Computed values

## FeCr3O4(OH)4 [Cm]
DFT-r2SCAN results
formation energy: -1.8 eV per atom

## orthorhombic platinum disulfide (PtS2) [Pbca, no. 61]
r2SCAN+rVV10 results
density: 7.19 g/cm³
cohesive energy: 4.46 eV/atom
observed: PtS2 (P-3m1): cohesive energy 4.25 eV per atom (heats of formation); PtS2 (hexagonal, P-3m1): density 7.66 g/cm³ (powder)

## Ni2Te [P4/nmm]
r2SCAN+rVV10 results
volume: 15 Å³ per atom

## Hf7Sn3O20 [Pc]
r2SCANh results
calculated least direct gap: 3.42 eV
density: 9.20 g/cm³
energy above competing phases: 30 meV/atom

## tetragonal LaBiAs (lanthanum bismuth arsenide) [P4/nmm, no. 129]
DFT-r2SCAN results
volume: 31 Å³ per atom

## ZnIn2S4 [Imma]
DFT-PBE results
formation energy: -0.6 eV per atom

## rhombohedral CsMgH3 (cesium magnesium hydride) [R-3m, no. 166]
GW (G0W0 from r2SCAN) results
calculated band gap: 5.1 eV

## hexagonal Ba2FeReO6 (barium iron rhenium oxide) [P63mc, no. 186]
DFT-r2SCAN results
magnetic moment: 0.3 μB per atom
observed: Ba2FeReO6 (double perovskite, Fm-3m): saturation moment per atom 0.302 μB (polycrystal, at 6 T, low temperature, SQUID magnetometry)

## tetragonal rubidium tetrachloromanganate(II) (Rb2MnCl4) [I4/mmm, no. 139]
r2SCAN+U+rVV10 results
magnetic moment: 0.0 μB per atom

## AgCuB2Se4 [I-4]
DFT-r2SCAN results
volume: 18 Å³ per atom

## LaNi2PtB [Imma]
DFT-r2SCAN results
shear modulus: 54 GPa
Young's modulus: 143 GPa

## rhombohedral BaPd(BO3)2 [R-3, no. 148]
DFT-r2SCAN results
density: 4.83 g/cm³
cohesive energy: 5.70 eV/atom

## Lu2Hf2O7 [P1]
DFT-r2SCAN results
formation energy: -3.8 eV per atom

## tetragonal CsNaS (cesium sodium sulfide) [P4/nmm, no. 129]
r2SCAN+rVV10 results
volume: 29 Å³ per atom
observed: volume 30.43 Å³/atom (diffraction)

## cubic Cs3TaS4 (cesium tantalum sulfide) [I-43m, no. 217]
DFT-HSE06 results
formation energy: -1.4 eV per atom

## Si4BC4S [P3m1]
r2SCAN+rVV10 results
density: 3.05 g/cm³
energy above competing phases: 15 meV/atom
cohesive energy: 6.29 eV/atom